AM05 run on Cs2LiInCl6 [Fm-3m] finished: mean atomic volume = 28.0 Å³ per atom; vs experiment: Cs2LiInCl6 (R-3m): volume = 28.02 Å³/atom (diffraction)
PBEsol run on Sr2TiN2Br2 [I4/mmm] finished: mean atomic volume = 19.5 Å³ per atom
PET-OMAD-S (machine-learned potential) run on chalcopyrite ZnGeAs2 [I-42d] finished: mean atomic volume = 22.4 Å³ per atom; vs experiment: volume = 22.40 Å³/atom (diffraction)
SevenNet-0 (machine-learned potential) run on FePtAuNi [Pmmm] (remark: not the ground state) finished: mean atomic volume = 14.2 Å³ per atom
r2SCAN run on AgCuAl2 [R3m], +2% (11-20) biaxial strain finished: mean atomic volume = 15.4 Å³ per atom
r2SCAN run on RbAu5 [P6/mmm] finished: mean atomic volume = 22.0 Å³ per atom; vs experiment: volume = 21.29 Å³/atom (diffraction)
PET-OMat-S (machine-learned potential) run on Sc2Ni2SnS [R3m], +2% (0001) biaxial strain finished: mean atomic volume = 18.1 Å³ per atom
PBEsol run on Li2Sn2C3 [R3m], -0.8% (0001) biaxial strain finished: mean atomic volume = 13.7 Å³ per atom